{"formula": "tetragonal KZn₄SbAs₂", "sg": "No. 123", "xc": "r2SCAN meta-GGA", "cell volume per atom [Å³ per atom]": 23}
{"formula": "B-type Nd₂O₃", "sg": "No. 12", "xc": "DFT (PBEsol)", "cell volume per atom [Å³ per atom]": 15, "experimental value": "Nd2O3 (P321): volume = 15.35 Å³/atom (diffraction)"}
{"formula": "monoclinic FeNbI₆", "sg": "No. 5", "xc": "r2SCAN+U", "cell volume per atom [Å³ per atom]": 39}
{"formula": "trigonal BaPb₂F₆", "sg": "No. 143", "xc": "r2SCAN meta-GGA", "cell volume per atom [Å³ per atom]": 16}
{"formula": "hexagonal CsBaBi", "sg": "No. 194", "xc": "r2SCAN+rVV10", "cell volume per atom [Å³ per atom]": 43}
{"formula": "triclinic Fe₃SbO₆", "sg": "No. 1", "xc": "r2SCAN+U", "cell volume per atom [Å³ per atom]": 11}
{"formula": "double perovskite LiBa₂IO₆", "xc": "r2SCAN meta-GGA", "cell volume per atom [Å³ per atom]": 14}
{"formula": "WO(PO4)", "sg": "Pnma", "xc": "r2SCAN meta-GGA", "cell volume per atom [Å³ per atom]": 14, "experimental value": "WO(PO4) (Pna21): volume = 13.67 Å³/atom (diffraction)"}